Computed values

| Crystal | Space group | Case | Method | Remark | Highest optical phonon frequency at Γ [1/cm] | measured |
|---|---|---|---|---|---|---|
| gray selenium | - | +1.5% [1-100] uniaxial strain, lateral dimensions fixed | MACE-MPA-0+D3(BJ) (machine-learned potential) | without LO-TO splitting | 208 | unstrained Se (trigonal, P3121): highest zone-centre phonon = 237 cm⁻¹ (A1 Raman) |
| CuAu-type copper indium sulfide | - | - | PET-OMAD-S (machine-learned potential) | without LO-TO splitting | 298 | CuInS2 (I-42d): highest zone-centre phonon = 328 cm⁻¹ (infrared spectroscopy) |
| Na2ScCl5 | P4/mmm, no. 123 | - | WC | without LO-TO splitting | 383 | - |
| D019 Mn3Ge | - | -2.25% uniaxial strain parallel to [0001] | HSE06 | without LO-TO splitting | 250 | - |
| TaIrPtZn | I-4m2 | - | PBEsol | without LO-TO splitting | 201 | - |
| ordered ReS0.5Se1.5 | P-3m1, no. 164 | - | r²SCAN+rVV10 | without LO-TO splitting | 344 | - |
| RuCoPbO6 | P312, no. 149 | at 2 GPa | MACE-MPA-0 (machine-learned potential) | without LO-TO splitting | 572 | - |
| ScPdCoIn | F-43m, no. 216 | - | HSE06 | without LO-TO splitting | 233 | - |